Calculated properties

According to rSCAN, SnHfO3 (No. 160) (input structure in space group R3m) has a mean atomic volume of 14 A^3/atom.
At the PET-OMAD-S (machine-learned potential) level, SnGe2SiO8 (No. 65) shows a compression modulus of 226 GPa.
At the r2SCAN level, HfNi5 (No. 65) (-3% (100) biaxial strain) (remark: without LO-TO splitting) shows a top zone-centre optical mode of 283 1/cm.
According to HSE06, L12 TiRh3 (uniaxial ε_[001] = +3%, ε⊥ = 0) (remark: without LO-TO splitting) has a top zone-centre optical mode of 220 1/cm.
According to HISS, Mg2Pb3 (No. 166) has a C11 of 57.92 GPa, a C12 of 28.03 GPa, a C13 of 32.95 GPa, a C33 of 78.25 GPa and a C44 of -1.46 GPa.
According to LDA, Ti2B (No. 160) has an average DOS within approximately ±0.2 eV of the Fermi level of 0.777 states/eV per atom.
At the r2SCAN level, CuGeSiP3 (No. 8) shows a lowest optical phonon frequency at Γ (imaginary shown as negative) of 89.01 1/cm, a Tr(κL)/3 at 300 K of 29.86 W m⁻¹ K⁻¹ and a mean phonon thermal conductivity κph at 300 K, excluding phonon-isotope scattering of 30.69 W m⁻¹ K⁻¹.
According to r²SCAN+D3(BJ), thortveitite-type In2Si2O7 (+1% axial strain in the [001] direction) has a mean atomic volume of 12 A^3/atom. Experiment gives unstrained In2Si2O7 (C2/m) a volume of 11.89 Å³/atom (300 K, diffraction).
According to r2SCAN, Ba2SeTe (No. 166) has a static relative permittivity of 12.
At the r2SCAN level, Sn3Si5GeC3 (No. 8) (+3% (001) biaxial strain, out-of-plane dimension fixed) shows a ΔE vs. the undeformed cell of 25.27 meV per atom and an average in-plane stress (tensile positive) of 6.889 GPa.
At the PBEsol level, HfPt6Ga (No. 123) shows a lowest optical phonon frequency at Γ (imaginary shown as negative) of 73.10 1/cm, an ab-plane electron-phonon resistivity at 300 K of 28.27 uOhm cm, a ρc (phonon-limited, 300 K) of 26.90 uOhm cm, an electron-phonon mass enhancement parameter λ of 0.269 and an electron mean free path (EMFP) at 300 K of 6.983 nm.
At the HSE06 level, ZnHgO2 (No. 15) shows a calculated minimum vertical band gap of 2.359 eV.
According to HSE06, KCd2InSe2S2 (Fmm2) (remark: doubtful: it relaxed to a cell whose proportions differ from the given one's by over 8%) has a formation enthalpy of -0.8 eV per atom.
According to GFN1-xTB (tight binding), zinc-blende InP (F-43m) (+2.4% uniaxial strain along [110], other dimensions held) has a ΔE vs. the undeformed cell of 4.970 meV per atom and a uniaxial stress (+ tensile, − compressive) of 2.460 GPa.
At the r2SCAN level, CuPt-ordered GaAlAs2 (R3m) shows a cell parameter a of 4.012 Å, a lattice constant c of 19.65 Å, a crystal density of 4.485 g/cc, a mean NN distance of 2.455 Å, a shortest Ga–X distance (X in the first shell) of 2.458 Å and a longest Ga bond length in the first coordination shell of 2.459 Å.
According to HSE06, YMn2Ga2C (No. 123) (-3% axial strain in the [100] direction) has a calculated bandgap of 0.0 eV.
At the r2SCAN level, CsK3Te2 (No. 115) shows a lowest optical phonon frequency at Γ (imaginary shown as negative) of 44.28 1/cm, a Tr(κL)/3 at 300 K of 0.762 W m⁻¹ K⁻¹, a basal-plane (⊥ c) lattice thermal conductivity at T = 300 K of 0.860 W m⁻¹ K⁻¹, a c-axis phonon thermal conductivity κph at T = 300 K of 0.566 W m⁻¹ K⁻¹ and a mean phonon thermal conductivity κph at 300 K, excluding phonon-isotope scattering of 0.764 W m⁻¹ K⁻¹.
At the r2SCAN level, RbLuIn2I6 (No. 146) shows a Debye temperature from elastic constants of 59.53 K.
According to PBEsol, Hf2WAl3 (No. 166) (+1.5% axial strain in the [0001] direction) has an average DOS within approximately ±0.2 eV of the Fermi level of 0.658 states/eV per atom, a ΔE vs. the undeformed cell of 2.704 meV per atom and a uniaxial stress (+ tensile, − compressive) of 3.357 GPa.
According to PBEsol, In2H2O2SeS (Pm) (remark: doubtful) has a harmonic mean of the directional hole effective masses of 0.447 m_e.
At the HSE06 level, Fr3Cs3H2F4 (No. 12) (remark: doubtful: it includes the strain energy of another functional's geometry) shows an energy of mixing ΔE_mix (reference states: Fr3HF2 and Cs3HF2, both in space group P-3m1) of 1.397 meV per atom.
At the HSE06 level, Y2ScInN4 (Cmmm) (-3% uniaxial strain along [010]) shows a mean atomic volume of 13 A^3/atom.
At the HSE06 level, GeSe2 (No. 122) (+3% (110) biaxial strain) shows a calculated bandgap of 2.7 eV. Measurements on unstrained GeSe2 (amorphous) find an optical gap of 2.25 eV.
At the PBEsol level, Mg2Si (No. 225) (-1.5% (110) biaxial strain) shows a lowest optical phonon frequency at Γ (imaginary shown as negative) of 260.2 1/cm.
According to TM, CoSn4 (No. 68) (remark: doubtful: it includes the strain energy of another functional's geometry) has a formation enthalpy of -0.2 eV per atom.
According to HSE06, ScTiCu4SiAl (No. 123) (remark: doubtful: it includes the strain energy of another functional's geometry) has a formation enthalpy of -0.3 eV per atom.
According to PBEsol, SnGe2SeS2 (Cm) has a cell parameter a of 6.910 Å, a unit-cell edge length b of 3.906 Å, a lattice constant c of 9.611 Å, a crystal density of 5.212 g/cc, a mean NN distance of 2.603 Å and an average distance d_avg from S to the 3 nearest atoms of 2.613 Å.
According to PBEsol, YTiSe (No. 129) (remark: without LO-TO splitting) has a top zone-centre optical mode of 267 1/cm.
According to LDA+U, Eu4CdSTe4 (No. 160) has a largest single-site spin moment (m_max) of 6.752 Bohr magnetons.
At the HSE06 level, wurtzite InSb (-3% (0001) biaxial strain) shows a mean atomic volume of 33 A^3/atom. Measurements on unstrained InSb (F-43m) find a volume of 33.85 Å³/atom (diffraction).
At the LDA level, TaMo2N (C2/m) shows a calculated bandgap of 0.0 eV.
According to PBEsol, Ta7Mo (No. 65) (-2.4% (010) biaxial strain, out-of-plane dimension fixed) (remark: without LO-TO splitting) has a top zone-centre optical mode of 219 1/cm.